Computed values

Compound	Symmetry	System	Functional	Volume [Å³/atom]	measured
tetragonal SrHfO3	I4/mcm	-1.6% biaxial strain in the (001) plane	GGA-PBE	13.6	-
Cd3STe2	Cm, #8	-2.4% biaxial strain in the (001) plane	GGA-PBE	31.4	-
NbW2Mo	Pmmm, #47	-	GGA-PBEsol	16.0	-
Co2Pt2PdNi	C2/m, #12	at 3 GPa	GGA-PBE	13.2	-
InSc2AlN4	P3m1, #156	-	PET-OMAD-S (machine-learned potential)	13.5	-
Ge3Sn3N8	Pm, #6	-	GGA-PBE	14.9	-
TaPtSe4	P2/m, #10	at 3 GPa	r²SCAN+rVV10	21.4	-
CuCoNi	I4mm, #107	-	EAM (force field)	11.3	-
Sr2SnTiO6	I4/m, #87	-0.5% biaxial strain in the (100) plane	PET-MAD-S 1.6 (machine-learned potential)	12.5	-
NaBiF2Br2	P4mm, #99	+1% biaxial strain in the (001) plane	SevenNet-l3i5 (machine-learned potential)	19.9	-
ZnSbAsO	P4/nmm	at 3 GPa	DFT-LDA	16.0	-
HfMoN2	Imm2, #44	-0.5% uniaxial strain along [100]	PET-OMat-S (machine-learned potential)	11.0	-
SiSn	P3m1, #156	-1% biaxial strain in the (11-20) plane	GFN1-xTB (tight binding)	27.0	-
Ag2InGaO4	P-6m2	-	GGA-PBE	13.9	-
Al3B3N5P	P3m1, #156	-	r²SCAN+D3(BJ)	12.2	-
GeSi5	P3m1, #156	-	r2SCAN meta-GGA	20.6	-
Cd3SSe2	R3, #146	+3% biaxial strain in the (0001) plane	GGA-PBEsol	27.9	-
VNbN	P3m1, #156	-	GGA-PBEsol	11.9	-
InAlSb2	P-4m2, #115	-	MACE-MPA-0+D3(BJ) (machine-learned potential)	31.6	-
WMoN2	P3m1	-	AM05	11.6	-
LaYAl2S6	R32, #155	-1.2% biaxial strain in the (0001) plane	GGA-PBEsol	19.2	-
Cd2SSe	R3m, #160	-	Stillinger-Weber (force field)	26.2	-
Zn3SSe2	P-3m1, #164	at 3 GPa	GGA-PBE	17.8	-
Ag4Br3Cl	Pm-3m	-	PET-OMAD-S (machine-learned potential)	22.2	-
CdSbS2Br	C2/m, #12	-1.5% uniaxial strain along [100]	GGA-PBEsol	23.7	unstrained CdSbS2Br (C2/m): volume 24.56 Å³/atom (293 K, diffraction)
Hg2SSe	P1, #1	-	PET-OMat-S (machine-learned potential)	28.9	-
MgZnO2	P3m1, #156	+1.5% biaxial strain in the (0001) plane	rigid-ion Morse (force field)	11.9	-
1T-SnSe2	P-3m1	-	MACE-MPA-0+D3(BJ) (machine-learned potential)	25.8	volume 25.74 Å³/atom (diffraction)
Cu3In4	I4/mmm, #139	+3% biaxial strain in the (100) plane	GGA-PBEsol	19.3	-
InGa3O6	Cm, #8	-2.4% biaxial strain in the (100) plane	CHGNet 0.3.0 (machine-learned potential)	11.8	-
Mo2Si	I4/mcm, #140	-	PET-OMat-S (machine-learned potential)	14.6	-
FeSnF4	Cmmm, #65	-	GGA-PBE	15.9	-